[r2SCAN meta-GGA] 2H-zinc monoselenide, uniaxial strain ∥ [1-100]: -2.25%: volume = 22.5 Å³/atom [expt.: unstrained ZnSe (P63mc): volume 22.39 Å³/atom (diffraction)]
[r2SCAN meta-GGA] NbMoTi₆ (P4/mmm): volume = 16.9 Å³/atom